- Co2PdSi6 (space group P-3m1): PET-OMat-S (machine-learned potential) volume per atom 13.9 A^3/atom
- ErCoTl4 (space group Cmcm): DFT (PBE) volume per atom 25.0 A^3/atom
- Hg3Ni2Sb3 (space group Pn-3m): DFT (PBE) volume per atom 21.6 A^3/atom
- ordered Hg0.5Mg0.5Se (space group P3m1): DFT (PBEsol) volume per atom 27.5 A^3/atom
- ordered In0.875Al0.125N (space group Pm), under biaxial strain of +0.5% in the (001) plane: PET-OMAD-S (machine-learned potential) volume per atom 14.9 A^3/atom
- Pt5SbPb (space group P4/mmm): vdW-DF-cx volume per atom 18.5 A^3/atom
- NiZnAl2 (space group P21/m), +2% biaxial strain in the (010) plane: DFT (PBE) volume per atom 14.6 A^3/atom
- WO3 (space group P4/nmm), -1% biaxial strain in the (110) plane: DFT (PBE) volume per atom 14.0 A^3/atom; vs expt.: unstrained WO3 (P4/nmm): volume = 13.83 Å³/atom (diffraction)